{"compound": "Mn4Co3Fe", "space_group": "P4/mmm", "method": "PET-OMat-S (machine-learned potential)", "volume per atom [A^3/atom]": 11.4}
{"compound": "CH4", "space_group": "I-43m", "system": "at 1 GPa", "method": "HSE06+D3", "remark": "doubtful: two programs disagree under rVV10", "volume per atom [A^3/atom]": 8.0}
{"compound": "orthorhombic Al₄NBi₃", "space_group": "Amm2, #38", "system": "under 4 GPa", "method": "DFT-PBEsol", "volume per atom [A^3/atom]": 20.4}
{"compound": "L10 AuCu", "space_group": "P4/mmm, #123", "system": "+0.8% [110] uniaxial strain", "lab value": "unstrained AuCu (P4/mmm): volume 14.39 Å³/atom (diffraction)", "method": "DFT-PBEsol", "volume per atom [A^3/atom]": 14.2}